Calculations on a two-dimensional (2D) nanosheet of monoclinic ZrSnS2Se2 (C2/m, no. 12) (2-layer stack) with rVV10 (remark: doubtful: the cells may differ in a second way, such as a distortion that only some of them made, so their differences needn't come from the stated change) yield a VBM depth below vacuum of 6.27 eV.
With DFT (PBEsol), we obtain for the (10-10) surface of Y3PdAl3Si2 (P-62m) (5.9 Å film) an average DOS within approximately ±0.2 eV of the Fermi level of 0.378 states/eV per atom.
With r2SCAN meta-GGA, we obtain for a chromium-on-titanium substitution in tetragonal PbTiO3 (on 1 of 8 sublattice sites) (remark: doubtful) a highest spin magnetic moment among all atomic sites of 1.716 Bohr magnetons.
Calculations on the (110) monoclinic Ca3RhSn3 surface (C2/m, no. 12) (8.4 Å slab) with HISS yield a calculated band gap Eg of 0.00 eV.
With HSE06 hybrid DFT, we obtain for the (010) surface of LiAlSe2 (Pna21) (4.1 Å film) a surface energy of 0.27 J/m^2.
Calculations on the (11-20) trigonal RuCo2Ag surface (P3m1, no. 156) (3.9 Å slab) with r2SCAN+rVV10 (remark: doubtful: it includes the strain energy of another functional's geometry) yield a surface energy of 2.22 J/m^2.
Calculations on a platinum-on-gold substitution in L12-ordered Au3Cu (on 1 of 24 sublattice sites) with r2SCAN meta-GGA yield an average DOS within approximately ±0.4 eV of the Fermi level of 0.266 states/eV per atom.
Calculations on cubic BaNbO3 with PBEsol+DMFT yield a largest long-lived d-shell local moment in the paramagnetic state of 0.205 Bohr magnetons and a largest equal-time local magnetic moment of any d shell of 1.488 Bohr magnetons.
Calculations on the (11-20) rhombohedral InAu2Sb surface (R-3m, no. 166) (10.4 Å slab) with HSE06 hybrid DFT (remark: doubtful: it includes the strain energy of another functional's geometry) yield a surface energy of 0.57 J/m^2.
With DFT (PBEsol), we obtain for low-temperature triclinic IrTe2 a volume per atom of 23.8 Å³ per atom. As measured, IrTe2 (C2) has a volume of 23.77 Å³/atom (100 K, diffraction).
With HSE06 hybrid DFT, we obtain for the (100) surface of InAlPAs (Pmm2) (10.2 Å film) a calculated band gap Eg of 1.59 eV.
With optB86b-vdW, we obtain for hexagonal BaMgGa4 (P6/mmm, no. 191) an average DOS within approximately ±0.4 eV of the Fermi level of 0.471 states/eV per atom.
With r2SCAN+D3(BJ)-ATM, we obtain for Au substituting for Ag in AgCu7 (Cmmm) (1 in 4) an average DOS within approximately ±0.4 eV of the Fermi level of 0.280 states/eV per atom.
With r2SCAN+SOC, we obtain for a bismuth-on-thallium substitution in monoclinic TlTe (C2/c, no. 15) (on 1 of 16 sublattice sites) (remark: doubtful: it includes the strain energy of another functional's geometry) a ΔE_sub of 0.53 eV.
With OFR2, we obtain for the (11-20) surface of Ni3Si4 (R-3m) (9.0 Å film) an electron work function of 4.82 eV.
Calculations on Mg substituting for Bi (site 1 of 2) in GeBi4Te7 (P-3m1) (1 in 12) with r2SCAN+rVV10 yield a ΔE_sub of -0.75 eV.
Calculations on a neutral Co vacancy (next to 10 Co and 2 Rh) in RhCo8 (I4/mmm) (27-atom cell, Rh-rich) with MACE-MPA-0 (machine-learned potential) yield a formation energy of 1.71 eV.
Calculations on neutral copper on the platinum site in orthorhombic Pt2Cu5Ge (Pbam, no. 55) (cell size N_atoms = 32) with optB88-vdW yield an average DOS within approximately ±0.4 eV of the Fermi level of 0.331 states/eV per atom.
With HSE06 hybrid DFT, we obtain for a neutral vacancy on the hafnium sublattice in orthorhombic Hf2Zr2Al3 (Cmmm, no. 65) (cell size N_atoms = 28) an average DOS within approximately ±0.4 eV of the Fermi level of 0.527 states/eV per atom.
Calculations on Rh6SnPb (Cmmm) with DFT (PBEsol) (remark: doubtful: it relaxed to a cell whose proportions differ from the given one's by over 8%) yield a bulk modulus K of 222 GPa.
With PBEsol+DMFT, we obtain for the (110) monoclinic SrNi2In2 surface (C2/m, no. 12) (11.4 Å slab) a largest long-lived d-shell local moment in the paramagnetic state of 0.098 Bohr magnetons, a largest equal-time local magnetic moment of any d shell of 0.958 Bohr magnetons and a mass enhancement factor of 1.289.
Calculations on monoclinic Cd2Ge2PSb3 (C2, no. 5) with DFT (PBEsol) yield a Debye characteristic temperature from elastic data of 222.7 K.
Calculations on monoclinic WTi2SiC4 (Pm, no. 6) with r2SCAN meta-GGA yield a lattice parameter a of 5.761 Å, a b lattice parameter of 3.224 Å, a unit-cell parameter c of 10.63 Å, a crystal density of 5.985 g/cm3, an average nearest-neighbor distance of 1.949 Å and a conventional unit-cell parameter β of 91.43 °.
With DFT (PBEsol), we obtain for the (11-20) rhombohedral KOsF6 surface (R-3, no. 148) (11.3 Å slab) an electron affinity χ of 6.10 eV.
With MACE-MPA-0 (machine-learned potential), we obtain for monoclinic MnFe3Ni2 (C2/m, no. 12) a volume per atom of 11.4 Å³ per atom.
With MACE-MPA-0+D3(BJ) (machine-learned potential), we obtain for tetragonal AuInTe2 (I-42m, no. 121) a volume per atom of 33.1 Å³ per atom.
Calculations on tetragonal Cd8PS5Te2 (P-42m, no. 111) (well-separated dopants) with DFT-LDA (remark: doubtful) yield a net spin magnetic moment per cell of 0.000 Bohr magnetons.
With PBEsol+DMFT, we obtain for tetragonal NiGe (P4/nmm, no. 129) a largest long-lived d-shell local moment in the paramagnetic state of 0.030 Bohr magnetons, a largest equal-time local magnetic moment of any d shell of 0.978 Bohr magnetons and a mass enhancement factor of 1.160.
Calculations on PdPtAuZn (I4/mmm) with DFT-LDA (remark: doubtful: it includes the strain energy of another functional's geometry) yield a formation energy from the elements of -0.31 eV atom⁻¹.
Calculations on the (11-20) trigonal Mg2CdZnO4 surface (P3m1, no. 156) (5.0 Å slab) with HSE06 hybrid DFT yield an electron affinity χ of 3.26 eV.
Calculations on a neutral Ga vacancy in RbGaBiH (P3m1) (36-atom cell, from the pure elements) with r2SCAN meta-GGA (remark: doubtful) yield a formation energy of 1.43 eV.
With SevenNet-0 (machine-learned potential), we obtain for a neutral vacancy on the lithium sublattice in tetragonal LiSrP (P4/nmm, no. 129) (24-atom supercell, elemental reference states) a formation energy of 1.34 eV.